Task: estimate the PET-OMat-S (machine-learned potential) result for a nanosheet of HfSn₂S₅Se (both in-plane lattice constants changed by +2.4%).
Answer: E(ε) − E(0) 10.80 meV/atom and avg. in-plane σ2D (tension > 0) 1.720 N/m

Q: What does MACE-MPA-0 (machine-learned potential) give for ErCuAs₂ [P4/nmm] (remark: not the ground state)?
A: The volume per atom is 19 Å3/atom.
In the lab, it shows a volume of 18.30 Å³/atom (293 K, diffraction).

Task: estimate the RPBE+D3 result for InGaSeTe [R3m] (+1.2% biaxial strain in the (0001) plane).
Answer: volume per atom 31 Å3/atom

Q: What does DFT (PBEsol) give for Pt₃Ni₅Ge₃Si₅ [Pm] (+1.5% biaxial strain parallel to (001), zero out-of-plane strain)?
A: The mean nearest-neighbor separation is 2.358 angstrom, the minimum first-shell coordination distance d_min of Ni is 2.254 angstrom and the longest Ni bond length in the first coordination shell is 3.015 angstrom.

Task: estimate the DFT (LDA) result for MoP [P6₃/mmc].
Answer: average DOS within approximately ±0.2 eV of the Fermi level 0.452 states/eV per atom

Task: estimate the DFT (PBE) result for a nanosheet of Sn₂SSe₃.
Answer: E_form -0.3 eV per atom

Task: estimate the PET-OMAD-S (machine-learned potential) result for HfZrN₂ [P4/mmm].
Answer: volume per atom 12 Å3/atom

Task: estimate the DFT (PBE) result for TaV2MoSe6 [R3] (remark: doubtful).
Answer: volume per atom 20 Å3/atom

Q: What does DFT (LDA) give for GaAlAsSb [P3m1] (remark: doubtful: the gap is so narrow that the bands may be inverted)?
A: The electron band mass is 0.12 m_0.

Task: estimate the DFT (PBE) result for BiTaO₄ [Cmc2₁] (uniaxial [100] strain of +1.5%).
Answer: orientationally averaged effective hole mass (harmonic average) 1.372 m_0, E(ε) − E(0) 3.058 meV/atom and axial stress under uniaxial loading (tensile positive) 4.569 GPa

Task: estimate the MACE-MPA-0 (machine-learned potential) result for SnGe₂ [I4/mmm] (remark: doubtful: it relaxed to a cell whose proportions differ from the given one's by over 8%).
Answer: E_form 0.2 eV per atom

Task: estimate the DFT (PBEsol) result for FeGe₂ [Fmmm] (-2% biaxial strain parallel to (110)).
Answer: calculated E_gap 0.0 eV
Experimentally, unstrained FeGe2 (I4/mcm) has a band gap of 0 eV (metallic, no gap).